Within SCAN, SrCoNO2 [No. 123] is found to have a net magnetization of 0.07 μB per atom.
rutile MgF2 [No. 136] (biaxial ε_∥ = +0.5%, (001) plane) was studied in DFT (PBEsol), where its lattice parameter along the a axis equals 4.648 angstrom, its c lattice constant equals 3.046 angstrom, its density ρ equals 3.144 g/cm^3, its mean nearest-neighbour distance equals 1.993 angstrom, its min. F–1NN distance equals 1.993 angstrom and its maximum distance from F to its first-shell neighbors equals 1.998 angstrom. In the lab, unstrained MgF2 (sellaite, P42/mnm) shows a density of 3.148 g/cm³ (artificial material). In the lab, unstrained MgF2 (tetragonal, P42/mnm) shows a = 4.623, c = 3.052 Å (298 K).
Within r2SCAN meta-GGA, CdZn3Se2Te2 [No. 6] (biaxial ε_∥ = +1.2%, (001) plane) is found to have a lattice parameter along the a axis of 6.035 angstrom, a lattice parameter b of 4.278 angstrom, a c lattice constant of 8.480 angstrom, a density ρ of 5.474 g/cm^3, a mean nearest-neighbour distance of 2.543 angstrom and a min. Te–1NN distance of 2.641 angstrom.
Fe2SnSi [No. 187] was studied in MACE-MPA-0 (machine-learned potential), where its elastic tensor component C44 equals 66.25 GPa, its Voigt-Reuss-Hill Poisson ratio ν_VRH equals 0.275, its longitudinal wave velocity of the polycrystalline aggregate equals 5.498 km/s, its transverse sound velocity v_t of the polycrystalline aggregate equals 3.063 km/s and its elastic Debye temperature θ_D equals 411.5 K.
γ-InSe [No. 160] was studied in HSE06@PBE, where its theoretical energy gap equals 0.85 eV. As measured, it has a band gap of 1.32 eV (rhombohedral, indirect).
Within r2SCAN meta-GGA, In5P3As2 [Cm] is found to have a lattice parameter along the a axis of 14.04 angstrom, a lattice parameter b of 4.235 angstrom, a c lattice constant of 10.37 angstrom, a density ρ of 5.059 g/cm^3, a mean nearest-neighbour distance of 2.575 angstrom and an angle between the a and c axes of the conventional cell of 119.5 degrees.
ZB GaAs was studied in PET-OMAD-S (machine-learned potential) (remark: without LO-TO splitting), where its highest-frequency Γ mode without LO–TO splitting equals 255 1/cm. When it is measured, the highest zone-centre phonon is 267.5 cm⁻¹ (zone-centre TO phonon).
wurtzite MgTe [No. 186] (biaxial ε_∥ = -4.5%, (0001) plane) was studied in DFT (PBEsol), where its lattice parameter along the a axis equals 4.357 angstrom, its c lattice constant equals 7.715 angstrom, its density ρ equals 3.978 g/cm^3, its mean nearest-neighbour distance equals 2.739 angstrom, its min. Mg–1NN distance equals 2.739 angstrom and its maximum distance from Mg to its first-shell neighbors equals 2.774 angstrom. As measured, unstrained MgTe (wurtzite, P63mc) has a = 4.53, c = 7.406 Å (300 K) and a density of 3.85 g/cm³.